Task: estimate the revPBE0 result for MnGe2SSe2 [Imm2].
Answer: net spin moment 0.83 Bohr magnetons per atom

Q: What does DFT (LDA) give for La3AsS3 [P21/m] (remark: doubtful: the gap is so narrow that the bands may be crossed or inverted)?
A: The calculated band gap is 0.13 eV.

Q: What does DFT-PBEsol give for NiO4V [P2/c, No. 13] (at 6 GPa)?
A: The net spin moment is 0.14 Bohr magnetons per atom.

Task: estimate the DFT-r2SCAN result for As2W [C2/m, No. 12] (ε_biax = +2.4% in the (100) plane).
Answer: reflectance R at λ = 589 nm 46.83 %, 589 nm refractive index 4.423, extinction coefficient k at 589 nm 1.966, 193 nm refractive index 1.829 and extinction coefficient k at 193 nm 3.065

Task: estimate the DFT-PBEsol result for Co6GeNi [P-6m2, No. 187] (ε_biax = +1.5% in the (0001) plane, all other strains zero).
Answer: net spin moment 1.18 Bohr magnetons per atom

Task: estimate the DFT-HSE06 result for Au3NaTe4Zr [P-42m, No. 111].
Answer: unit-cell parameter a 6.239 angstrom, unit-cell edge length c 7.106 angstrom, crystallographic density D_x 7.297 g/cc, avg. NN distance r_NN 2.793 angstrom, minimum first-shell coordination distance d_min of Zr 2.816 angstrom and first-shell Zr bond distance (max.) 3.120 angstrom

Q: What does DFT-r2SCAN give for BaSrIrO4 [Cmmm]?
A: The configurational energy (Cmcm ordering taken as zero) is -5.961 meV atom⁻¹.

Task: estimate the DFT-PBEsol result for O6Pb2SbY [Fm-3m, No. 225].
Answer: calculated E_g (direct) 2.383 eV

Task: estimate the DFT-PBEsol result for MgO6Sb2 [P-421m, No. 113] (constrained to the MgBi2O6 lattice).
Answer: bulk modulus K 78 GPa

Task: estimate the DFT-HSE06 result for Cd2MgTe7Zn4 [R3m, No. 160].
Answer: E_f -0.65 eV atom⁻¹

Q: What does r²SCAN+D3(BJ)-ATM+SOC give for Al3As4In5Sb4 [R3m, No. 160]?
A: The E_f is -0.30 eV atom⁻¹.

Task: estimate the AM05 result for Cu3BiSe4 [I-42m].
Answer: average DOS within approximately ±0.2 eV of the Fermi level 0.614 states/eV per atom

Task: estimate the DFT-r2SCAN result for LiRuSiV [F-43m, No. 216].
Answer: bulk modulus K 190 GPa

Q: What does rev-vdW-DF2 give for Bi2SSb2Te5 [R3m, No. 160] (uniaxial strain ε = +2% along [11-20])?
A: The E_strain is 1.886 meV atom⁻¹ and the applied uniaxial stress (σ > 0 for tension) is 0.937 GPa.

Task: estimate the DFT (LDA) result for C2H6Mg [P21/c].
Answer: electron effective mass m* 0.45 mₑ

Q: What does DFT-PBEsol give for ReNi4Pd2Zn [P-4m2]?
A: The volume is 12.2 Å^3/atom.

Task: estimate the PBEsol+D3(BJ) result for Bi2Te3 [P-3m1, No. 164] (ε_biax = +2% in the (0001) plane, all other strains zero).
Answer: electron effective mass m* 0.11 mₑ
In experiments on unstrained Bi2Te3 (tetradymite, R-3m), the electron mass is 0.58 m_e (density-of-states).

Task: estimate the r²SCAN+rVV10 result for Ba4BiI5 [Immm, No. 71] (remark: doubtful: it includes the strain energy of another functional's geometry).
Answer: E_f -2.05 eV atom⁻¹

Task: estimate the DFT-PBEsol result for AlCo4GaTi2 [I-4m2, No. 119].
Answer: average DOS within approximately ±0.4 eV of the Fermi level 0.703 states/eV per atom, spin polarization near the Fermi level 15.00 %, largest atomic spin magnetic moment 0.454 μ_B and E − E(P4/mmm order, 100% unlike pairs) 96.94 meV atom⁻¹

Task: estimate the HSE06+BSE result for Al2GeLi2O6 [C2/m, No. 12].
Answer: E_B of the lowest-lying direct exciton 1.072 eV, energy of the first bright exciton 6.027 eV and index of refraction at 589 nm (excitons included) 1.787

Task: estimate the SevenNet-0 (machine-learned potential) result for L21 AlCu2Ti.
Answer: volume 13.6 Å^3/atom
As measured, AlCu2Ti (Fm-3m) has a volume of 13.66 Å³/atom (diffraction).

Q: What does DFT-r2SCAN give for Cs2F6Pt [P-3m1, No. 164] (+0.75% [1-100]/[11-20] shear strain)?
A: The E_strain is 0.046 meV atom⁻¹ and the shear component of the stress tensor is 0.105 GPa.

Task: estimate the DFT-HSE06 result for Ag2Br4KRb5 [C2/m, No. 12] (uniaxial strain ε = -2.25% along [100]).
Answer: calculated E_g (direct) 2.280 eV, E_strain 0.756 meV atom⁻¹ and applied uniaxial stress (σ > 0 for tension) -0.240 GPa

Q: What does DFT-r2SCAN give for CaRuSi3 [Cmmm, No. 65]?
A: The crystallographic density D_x is 4.122 g/cc, the avg. NN distance r_NN is 2.489 angstrom, the unit-cell parameter a is 3.927 angstrom, the lattice constant b is 21.99 angstrom, the unit-cell edge length c is 4.207 angstrom and the ⟨d⟩ from the Ru site to its 5 NNs is 2.368 angstrom.